Sc9B3InSn2 (P-3m1)
functional: PW91
volume: 20.2 Å³ per atom

rutile IrO₂, O-site F, 1 in every 16 substituted
functional: GGA-PBE
density of states within about 0.4 eV of the Fermi level: 0.483 states/eV per atom

rhombohedral AlInO₃ (#155), neutral Al vacancy, 40 atoms per supercell
functional: RPBE
net spin moment of the cell: 3 μB
largest spin moment on one atom: 0.327 μB

theta-Al₂O₃ (#12), (001)-oriented surface, 11.0 Å thick
functional: GGA-PBE
ionization energy: 6.56 eV

In2S2Se (C2), (100) surface, 9.9 Å film
functional: GGA-PBE
computed smallest direct gap: 0.948 eV

monoclinic GaIn₂As₂Sb (#8), (010)-oriented surface, 8.6 Å thick
functional: GGA-PBEsol
computed band gap: 0.89 eV

orthorhombic ordered Nb₀.₅Ta₀.₅Al₃ (#65), Al-site Cu (site 2 of 3), 1 in every 24 substituted
functional: r²SCAN
density of states within about 0.4 eV of the Fermi level: 0.233 states/eV per atom

D022 Ni₃V, (100)-oriented surface, 5.2 Å thick
functional: GGA-PBE
remark: doubtful: it includes the strain energy of another functional's geometry
surface energy: 2.72 J/m²

TiVRuC (P-3m1), Se substituting for C (next to 6 Ti), 1 in 8
functional: GGA-PBEsol
density of states within about 0.4 eV of the Fermi level: 0.712 states/eV per atom

orthorhombic ordered GeS₀.₅Se₀.₅ (#26), ultrathin sheet, 3-layer slab
functional: rev-vdW-DF2
computed smallest direct gap: 1.077 eV
experimental value: bulk GeS0.5Se0.5 (alloy, Pnma): smallest direct gap 1.38 eV (polarised absorption and photoreflectance)

monoclinic ordered Si₀.₂₅Ge₀.₇₅O₂ (#5)
functional: HSE06+D3(BJ)
computed band gap: 5.83 eV

orthorhombic Sn₈AuPt (#21), (010)-oriented surface, 17.6 Å thick
functional: PET-MAD-S 1.6 (machine-learned potential)
surface energy: 0.40 J/m²

rhombohedral ordered InP₀.₂As₀.₈ (#160), (112̄0)-oriented surface, 8.6 Å thick
functional: rev-vdW-DF2
ionization energy: 5.07 eV

half-Heusler NiScSb (#216), Ni-site Au, 1 in every 8 substituted
functional: GGA-PBE
substitution energy: 0.83 eV

monoclinic ZrHf₂S₆ (#12), ultrathin sheet, 2-layer slab
functional: PBE+D3(BJ)
ionization energy: 6.34 eV

SnGeO4 (Cmmm)
functional: r²SCAN
bulk modulus: 230 GPa